{"formula": "In2GaP2Bi", "sg": "P3m1", "case": "-1.5% (0001) biaxial strain", "xc": "DFT-PBEsol", "V/N [Å3/atom]": 27}
{"formula": "TaNb2Ru9", "sg": "P4/mmm", "case": "uniaxially strained by -0.8% along [110]", "xc": "DFT-PBE", "V/N [Å3/atom]": 15}
{"formula": "NaYIr5Au5", "sg": "Cmm2", "xc": "DFT-PBEsol", "V/N [Å3/atom]": 18}
{"formula": "Th2CeO6", "sg": "Immm", "case": "uniaxially strained by +1.6% along [001]", "xc": "DFT-r2SCAN", "V/N [Å3/atom]": 14}
{"formula": "Ca2BiNbO6", "sg": "Amm2", "xc": "DFT-r2SCAN", "V/N [Å3/atom]": 21}
{"formula": "SiGe", "sg": "Ama2", "case": "+2% uniaxial strain along [010]", "xc": "DFT-PBEsol", "V/N [Å3/atom]": 22}
{"formula": "CuAu-ordered In0.5Ga0.5Sb", "xc": "PET-OMat-S (machine-learned potential)", "V/N [Å3/atom]": 33}
{"formula": "LaAsTe", "sg": "Pnma", "case": "+2.4% biaxial strain in the (001) plane", "experiment": "unstrained LaAsTe (Pnma): volume 28.05 Å³/atom (153 K, diffraction)", "xc": "DFT-PBE", "V/N [Å3/atom]": 30}
{"formula": "Ti4Al2CN", "sg": "P-3m1", "xc": "PET-OMat-S (machine-learned potential)", "V/N [Å3/atom]": 14}
{"formula": "CsKSiF6", "sg": "F-43m", "xc": "PET-OMAD-S (machine-learned potential)", "V/N [Å3/atom]": 17}
{"formula": "ordered Sc0.5In0.5N", "sg": "R-3m", "xc": "DFT-PBE", "V/N [Å3/atom]": 12}
{"formula": "wurtzite AlP", "case": "3 GPa", "xc": "GFN1-xTB (tight binding)", "V/N [Å3/atom]": 21}
{"formula": "MgPb", "sg": "P6_3/mmc", "xc": "DFT-PBEsol", "V/N [Å3/atom]": 27}
{"formula": "Pb2SeTe", "sg": "P4/mmm", "case": "at 1.5 GPa", "xc": "DFT-r2SCAN", "V/N [Å3/atom]": 31}
{"formula": "NbSSe", "sg": "P-6m2", "xc": "PBE+D3(BJ)", "V/N [Å3/atom]": 20}
{"formula": "W3AlC2", "sg": "P6_3/mmc", "xc": "DFT-PBE", "V/N [Å3/atom]": 13}
{"formula": "PdNi", "sg": "P-6m2", "case": "+0.75% biaxial strain in the (10-10) plane", "xc": "DFT-PBEsol", "V/N [Å3/atom]": 13}
{"formula": "TiMoCo2Al4", "sg": "Pmm2", "xc": "MACE-MPA-0 (machine-learned potential)", "V/N [Å3/atom]": 14}
{"formula": "InGa3Te2Se2", "sg": "P3m1", "case": "-1.6% biaxial strain in the (0001) plane", "xc": "PBE+D4", "V/N [Å3/atom]": 28}
{"formula": "AsIn3O6", "sg": "R3", "xc": "DFT-PBEsol", "V/N [Å3/atom]": 13}
{"formula": "Ti4AgCu3", "sg": "Amm2", "case": "+2% (001) biaxial strain", "xc": "DFT-PBEsol", "V/N [Å3/atom]": 15}
{"formula": "TiNiSi2", "sg": "P4/mmm", "xc": "DFT-r2SCAN", "V/N [Å3/atom]": 13}
{"formula": "ordered PbS0.5Se0.5", "sg": "R-3m", "xc": "PET-MAD-S 1.6 (machine-learned potential)", "V/N [Å3/atom]": 28}
{"formula": "ErPrFe2Ge4", "sg": "Immm", "xc": "DFT-PBE", "V/N [Å3/atom]": 18}
{"formula": "Mg2PtHg", "sg": "P63/mmc", "xc": "DFT-PBEsol", "V/N [Å3/atom]": 19}
{"formula": "Ga6PAs5", "sg": "P3m1", "xc": "GFN1-xTB (tight binding)", "V/N [Å3/atom]": 24}
{"formula": "B1 LuN", "experiment": "volume 13.53 Å³/atom (diffraction)", "xc": "DFT-PBE", "V/N [Å3/atom]": 13}
{"formula": "Sr2ZnWO6", "sg": "P2_1/c", "case": "-0.75% (001) biaxial strain", "experiment": "unstrained Sr2ZnWO6 (P21/c): volume 12.52 Å³/atom (diffraction)", "xc": "WC", "V/N [Å3/atom]": 12}
{"formula": "In2GaN2As", "sg": "Imm2", "xc": "MACE-MPA-0 (machine-learned potential)", "V/N [Å3/atom]": 18}
{"formula": "orthorhombic CsPbBr3", "case": "-1.2% (001) biaxial strain", "experiment": "unstrained CsPbBr3 (Pnma): volume 39.83 Å³/atom (diffraction)", "xc": "DFT-PBEsol", "V/N [Å3/atom]": 36}
{"formula": "VWSe4", "sg": "P-6m2", "xc": "PBE+D3(BJ)", "V/N [Å3/atom]": 20}
{"formula": "ScInAlN3", "sg": "Cm", "case": "-3.6% (001) biaxial strain", "xc": "DFT-PBEsol", "V/N [Å3/atom]": 11}